First-principles data

When Na2Ti3O7 (P21/m) is calculated with r²SCANh, the clamped-ion dielectric permittivity ε(∞) is 3.92, the lowest optical phonon frequency ω_opt(Γ) is 69 cm⁻¹ and the highest optical phonon frequency for q → 0 including the nonanalytic term is 977 cm⁻¹.
We ran r2SCAN on AlMgDy (P6̄2m) and found that its shear modulus μ is 48 GPa and its Young's modulus is 115 GPa.
When the (201) surface of BaAu3Cd2 (Cmcm) is calculated with r2SCAN, the E_surf is 0.68 J/m².
We ran r²SCAN+rVV10 on the (021) face of ZnSrBaP₂ (Cmc2₁) and found that its E_surf is 0.85 J/m².
We ran r2SCAN on the (101) face of Lu₂SrS₄ (Pnma) and found that its E_surf is 0.82 J/m².
We ran r2SCAN on Co₄TaYB₄ (P4/mmm) and found that its atomic volume is 10.6 Å3/atom.
When BaGeTeO₆ (P6̄c2) is calculated with r2SCAN, the atomic volume is 14.6 Å3/atom.
When Al₂Fe₃Si₄ (Cmcm) is calculated with r2SCAN, the B0 is 191 GPa.
We ran HSE06 on Li2CoO2F (P-3m1) and found that its highest Γ-point phonon frequency without LO–TO splitting (HSE06) is 711 cm⁻¹, its band strength A of the most intense infrared absorption with the HSE06 hybrid functional is 1389 km/mol per formula unit, its ΣI_IR/V (all modes, HSE06) is 63.42 km/mol per Å³, its HSE06 IR intensity ratio I_max/ΣI is 46 % and its strongest IR-active phonon frequency from the HSE06 hybrid functional is 563 cm⁻¹.
When Ba6O5 (C2/m) is calculated with r2SCAN (remark: the magnetic order is undecided), the magnetization M is 0.09 μB/atom.
When Cr₄SiS₈ (F4̄3m) is calculated with r²SCAN+U, the maximum atomic magnetic moment μ_max is 2.81 Bohr magnetons, the saturation magnetisation μ_0M_s is 0.00 T and the FM stabilisation energy against the most favourable competing order is -10 meV per magnetic atom.
When V₃N₂ (C2/m) is calculated with r2SCAN, the atomic volume is 9.8 Å3/atom.
When the (10-11) surface of Fe12As5 (R32) is calculated with r²SCAN+rVV10, the E_surf is 1.44 J/m².
As measured, C5N4 (R3c) has a bulk modulus of 4.4 GPa (equation of state under compression). We ran r2SCAN on C₅N₄ (I4̄) and found that its B0 is 386 GPa.
When Nb₂TiC₂ (R3̄m) is calculated with r2SCAN, the atomic volume is 12.5 Å3/atom.
We ran r2SCAN on SnTa₃ (Pm3̄n) and found that its magnetization M is 0.00 μB/atom.